When the cesium lithium selenide CsLiSe (P4/nmm, No. 129) is calculated with r2SCAN + SOC, the electronic band gap at the r2SCAN+SOC level is 2.63 eV. When the lithium titanium selenide Li₄TiSe₄ (I4̄2m, No. 121) is calculated with r2SCAN + SOC, the electronic band gap at the r2SCAN+SOC level is 2.26 eV. We ran r2SCAN + SOC on Rb₅AsS₄Cl₂ (Amm2, No. 38) and found that its electronic band gap at the r2SCAN+SOC level is 2.56 eV. We ran r2SCAN + SOC on Ac(OH)Br₂ (P2₁/m, No. 11) and found that its electronic band gap at the r2SCAN+SOC level is 4.47 eV. We ran r2SCAN + SOC on the thallium magnesium fluoride Tl₂MgF₈ (C2/m, No. 12) and found that its electronic band gap at the r2SCAN+SOC level is 2.90 eV. We ran r2SCAN + SOC on the cadmium gallium bromide CdGaBr₅ (C2/c, No. 15) and found that its electronic band gap at the r2SCAN+SOC level is 2.29 eV. Experimentally, Sr5Ta4O15 (P-3m1) has a band gap of 4.51 eV (powder, optical absorption). When the strontium tantalum oxide Sr₅Ta₄O₁₅ (P3̄m1, No. 164) is calculated with r2SCAN + SOC, the electronic band gap at the r2SCAN+SOC level is 3.45 eV. When arsenopyrite-type RhSb₂ is calculated with r2SCAN + SOC, the electronic band gap at the r2SCAN+SOC level is 0.07 eV.